Simulation summary

A free-standing 2D crystal of GeS (+2.4% in-plane uniaxial strain perpendicular to the shortest lattice vector) was studied in GGA-PBEsol, where its cell parameter a equals 3.688 Å, its average nearest-neighbour interatomic distance equals 2.380 Å, its thickness t measured between outermost atomic centres equals 2.450 Å, its shortest S–X distance (X in the first shell) equals 2.380 Å, its largest S–ligand distance in the first coordination shell equals 2.485 Å and its resulting in-plane strain in the transverse direction equals -1.242 %.

GaInPSb (R3m, no. 160) (-1.6% uniaxial deformation along [0001]) was studied in GGA-PBEsol, where its cell parameter a equals 4.253 Å, its lattice parameter c equals 20.41 Å, its mass per unit volume equals 5.255 g cm⁻³, its average nearest-neighbour interatomic distance equals 2.467 Å, its shortest Sb–X distance (X in the first shell) equals 2.613 Å and its largest Sb–ligand distance in the first coordination shell equals 2.793 Å.

Within GGA-PBE, MgHo₂Co₂ (Cmmm, no. 65) is found to have a cell parameter a of 3.849 Å, a cell length b of 13.87 Å and a lattice parameter c of 3.910 Å.

Mo₃ReS₆Se₂ (P3m1, no. 156) was studied in PBE+D3(BJ), where its cell parameter a equals 3.161 Å, its lattice parameter c equals 24.48 Å, its mass per unit volume equals 6.462 g cm⁻³ and its average nearest-neighbour interatomic distance equals 2.419 Å.

Fe2PdNi (P3m1) (at 10 GPa) was studied in GGA-PBEsol, where its cell parameter a equals 2.545 Å, its lattice parameter c equals 8.261 Å, its mass per unit volume equals 9.918 g cm⁻³, its average nearest-neighbour interatomic distance equals 2.474 Å, its shortest Pd–X distance (X in the first shell) equals 2.545 Å and its largest Pd–ligand distance in the first coordination shell equals 2.603 Å.

Within GGA-PBEsol, SnGe3O8 (P2) (-1% uniaxial strain along [001]) is found to have a cell parameter a of 4.460 Å, a cell length b of 5.458 Å, a lattice parameter c of 4.862 Å, a mass per unit volume of 6.519 g cm⁻³, an average nearest-neighbour interatomic distance of 1.882 Å and a shortest O–X distance (X in the first shell) of 1.851 Å.

Within GGA-PBEsol, Mn₃PtN (R3̄m, no. 166) is found to have a cell parameter a of 5.392 Å, a lattice parameter c of 6.554 Å, a mass per unit volume of 11.29 g cm⁻³, an average nearest-neighbour interatomic distance of 2.058 Å, a shortest Pt–X distance (X in the first shell) of 2.683 Å and a largest Pt–ligand distance in the first coordination shell of 2.696 Å.

Within GGA-PBEsol, Hf₂TiNbN₄ (R3m, no. 160) (-2% equibiaxial strain in (0001)) is found to have a cell parameter a of 3.046 Å, a lattice parameter c of 31.04 Å, a mass per unit volume of 11.06 g cm⁻³, an average nearest-neighbour interatomic distance of 2.168 Å, a shortest Nb–X distance (X in the first shell) of 2.193 Å and a largest Nb–ligand distance in the first coordination shell of 2.204 Å.

Within GGA-PBE, Au₂BiSbS₄ (Cc, no. 9) (+0.5% uniaxial deformation along [001]) is found to have a cell parameter a of 18.80 Å, a cell length b of 4.213 Å, a lattice parameter c of 14.32 Å, a mass per unit volume of 5.200 g cm⁻³, an average nearest-neighbour interatomic distance of 2.395 Å and a shortest Bi–X distance (X in the first shell) of 2.540 Å.

willemite-II Si₃N₄ (+1.2% equibiaxial strain in (111)) was studied in GGA-PBEsol, where its cell parameter a equals 6.497 Å, its mass per unit volume equals 3.397 g cm⁻³, its average nearest-neighbour interatomic distance equals 1.754 Å, its shortest N–X distance (X in the first shell) equals 1.753 Å, its largest N–ligand distance in the first coordination shell equals 1.764 Å and its εzz (z normal to the (111) plane) equals -0.515 %. Experiment gives unstrained Si3N4 (β, P63/m) a density of 3.1 g/cm³ (ceramic, hot-pressed).

Within GGA-PBE, La₂PbSnO₆ (R3̄, no. 148) is found to have a cell parameter a of 6.220 Å, a lattice parameter c of 14.84 Å, a mass per unit volume of 7.011 g cm⁻³, an average nearest-neighbour interatomic distance of 2.207 Å, a shortest La–X distance (X in the first shell) of 2.363 Å and a largest La–ligand distance in the first coordination shell of 2.608 Å.

Within GGA-PBEsol, Na₂Mg₅Sn₃ (I4/mmm, no. 139) (+1.5% equibiaxial strain in (001)) is found to have a cell parameter a of 4.727 Å, a lattice parameter c of 23.04 Å, a mass per unit volume of 3.378 g cm⁻³, an average nearest-neighbour interatomic distance of 2.981 Å, a shortest Mg–X distance (X in the first shell) of 2.861 Å and a largest Mg–ligand distance in the first coordination shell of 3.545 Å.

V₄SiSb₂ (I4/mcm, no. 140) was studied in GGA-PBE, where its cell parameter a equals 9.875 Å and its lattice parameter c equals 4.685 Å.

InAlO₃ (P6₃/mmc, no. 194) (P = 4.5 GPa) was studied in GGA-PBEsol, where its cell parameter a equals 3.232 Å, its lattice parameter c equals 11.82 Å, its mass per unit volume equals 5.894 g cm⁻³, its average nearest-neighbour interatomic distance equals 1.926 Å, its shortest Al–X distance (X in the first shell) equals 1.866 Å and its largest Al–ligand distance in the first coordination shell equals 1.869 Å.

Within GGA-PBEsol, Ga2AlBN4 (P3m1) (at 2 GPa) is found to have a cell parameter a of 3.010 Å, a lattice parameter c of 9.885 Å, a mass per unit volume of 4.994 g cm⁻³, an average nearest-neighbour interatomic distance of 1.774 Å, a shortest Al–X distance (X in the first shell) of 1.860 Å and a largest Al–ligand distance in the first coordination shell of 1.861 Å.

L12 ZrIr₃ was studied in GGA-PBE, where its cell parameter a equals 3.978 Å, its mass per unit volume equals 17.62 g cm⁻³, its average nearest-neighbour interatomic distance equals 2.813 Å, its shortest Ir–X distance (X in the first shell) equals 2.813 Å and its largest Ir–ligand distance in the first coordination shell equals 2.813 Å. Experimentally, ZrIr3 (Pm-3m) has a = 3.943 Å (Cu3Au type).

A free-standing 2D crystal of MoReSe₄ (-0.8% in-plane uniaxial strain perpendicular to the shortest lattice vector) was studied in GGA-PBE, where its cell parameter a equals 3.249 Å, its cell length b equals 5.740 Å, its average nearest-neighbour interatomic distance equals 2.522 Å, its thickness t measured between outermost atomic centres equals 3.584 Å, its shortest Mo–X distance (X in the first shell) equals 2.544 Å and its largest Mo–ligand distance in the first coordination shell equals 2.599 Å.

WReS₃Se (P3m1, no. 156) was studied in PBE+D3(BJ), where its cell parameter a equals 3.212 Å, its lattice parameter c equals 12.05 Å, its mass per unit volume equals 8.411 g cm⁻³ and its average nearest-neighbour interatomic distance equals 2.421 Å.

Within r²SCAN, Ca2LaCP (P4mm) (at 4 GPa) (remark: doubtful: the cell's symmetry or starting geometry may have kept it from a lower structure) is found to have a cell parameter a of 4.744 Å, a lattice parameter c of 5.040 Å, a mass per unit volume of 3.836 g cm⁻³, an average nearest-neighbour interatomic distance of 2.521 Å, a shortest La–X distance (X in the first shell) of 2.312 Å and a largest La–ligand distance in the first coordination shell of 2.312 Å.

Within PBE+D3(BJ), TaNBr (P3m1) (at 3 GPa) is found to have a cell parameter a of 3.232 Å, a lattice parameter c of 21.68 Å, a mass per unit volume of 9.304 g cm⁻³, an average nearest-neighbour interatomic distance of 2.261 Å, a shortest N–X distance (X in the first shell) of 1.718 Å and a largest N–ligand distance in the first coordination shell of 2.062 Å.

HfTiV₂O₈ (Cm, no. 8) (+2.4% equibiaxial strain in (010)) was studied in GGA-PBEsol, where its cell parameter a equals 10.80 Å, its cell length b equals 3.792 Å, its lattice parameter c equals 7.655 Å, its mass per unit volume equals 5.196 g cm⁻³, its average nearest-neighbour interatomic distance equals 1.861 Å and its shortest Hf–X distance (X in the first shell) equals 1.986 Å.

Within GGA-PBEsol, FeO (Fm-3m) is found to have a cell parameter a of 4.249 Å, a mass per unit volume of 6.221 g cm⁻³, an average nearest-neighbour interatomic distance of 2.124 Å, a shortest O–X distance (X in the first shell) of 2.124 Å and a largest O–ligand distance in the first coordination shell of 2.124 Å. When FeO (Fm-3m) is measured, a = 4.31 Å (fcc) and the density is 5700 kg/m³ (cubic, 298 K).

BaPbSn₂O₆ (P4/mmm, no. 123) was studied in GGA-PBEsol, where its cell parameter a equals 4.107 Å, its lattice parameter c equals 8.204 Å, its mass per unit volume equals 8.136 g cm⁻³, its average nearest-neighbour interatomic distance equals 2.216 Å, its shortest Pb–X distance (X in the first shell) equals 2.885 Å and its largest Pb–ligand distance in the first coordination shell equals 2.904 Å.

Within GGA-PBEsol, Pt₅Pd₃Si₈ (Pm, no. 6) (+1% uniaxial deformation along [001]) is found to have a cell parameter a of 5.546 Å, a cell length b of 3.546 Å, a lattice parameter c of 12.05 Å, a mass per unit volume of 10.64 g cm⁻³, an average nearest-neighbour interatomic distance of 2.425 Å and a shortest Pt–X distance (X in the first shell) of 2.417 Å.

CuBr₂ (C2/m, no. 12) (+1.6% equibiaxial strain in (001)) was studied in r2SCAN+D3(BJ), where its cell parameter a equals 7.292 Å, its cell length b equals 3.515 Å, its lattice parameter c equals 6.760 Å, its mass per unit volume equals 4.931 g cm⁻³, its average nearest-neighbour interatomic distance equals 2.417 Å and its shortest Br–X distance (X in the first shell) equals 2.417 Å. In the lab, CuBr2 (C2/m) shows a = 7.21, b = 3.47, c = 7.05 Å (on the paper's own axes). In the lab, unstrained CuBr2 (C2/m) shows a density of 4.71 g/cm³ (293 K).

NaFe3Ir4O12 (Immm) was studied in PBE+U, where its cell parameter a equals 7.588 Å, its cell length b equals 7.620 Å and its lattice parameter c equals 7.663 Å.

Within GGA-PBEsol, Ti₆VC₂N₅ (R3m, no. 160) (+1% equibiaxial strain in (0001)) is found to have a cell parameter a of 3.012 Å, a lattice parameter c of 50.65 Å, a mass per unit volume of 5.410 g cm⁻³, an average nearest-neighbour interatomic distance of 2.102 Å, a shortest V–X distance (X in the first shell) of 2.061 Å and a largest V–ligand distance in the first coordination shell of 2.102 Å.

Within r²SCAN, AgCu₂Ga (P4/mmm, no. 123) (+2% equibiaxial strain in (001)) is found to have a cell parameter a of 3.016 Å, a lattice parameter c of 6.077 Å, a mass per unit volume of 9.153 g cm⁻³, an average nearest-neighbour interatomic distance of 2.579 Å, a shortest Ga–X distance (X in the first shell) of 2.536 Å and a largest Ga–ligand distance in the first coordination shell of 2.536 Å.

Within PBE+D3(BJ), TaPtSe2Te2 (P2/m) is found to have a cell parameter a of 5.992 Å, a cell length b of 3.680 Å, a lattice parameter c of 6.676 Å, a mass per unit volume of 8.916 g cm⁻³, an average nearest-neighbour interatomic distance of 2.635 Å and an interaxial angle β in the conventional cell of 93.17 degrees.

Within r²SCAN, IrWO₅ (Amm2, no. 38) (-1.6% equibiaxial strain in (001)) is found to have a cell parameter a of 3.720 Å, a cell length b of 3.867 Å, a lattice parameter c of 12.48 Å, a mass per unit volume of 8.437 g cm⁻³, an average nearest-neighbour interatomic distance of 1.874 Å and a shortest O–X distance (X in the first shell) of 1.788 Å.

Within GGA-PBEsol, MgZnO₂ (Pmn2₁, no. 31) (+1% equibiaxial strain in (001)) is found to have a cell parameter a of 3.301 Å, a cell length b of 5.527 Å, a lattice parameter c of 5.453 Å, a mass per unit volume of 4.062 g cm⁻³, an average nearest-neighbour interatomic distance of 1.953 Å and a shortest O–X distance (X in the first shell) of 1.951 Å.

Within GGA-PBEsol, InGa₃PAs₃ (Pm, no. 6) is found to have a cell parameter a of 7.004 Å, a cell length b of 4.032 Å, a lattice parameter c of 7.017 Å, a mass per unit volume of 5.154 g cm⁻³, an average nearest-neighbour interatomic distance of 2.435 Å and an interaxial angle β in the conventional cell of 109.5 degrees.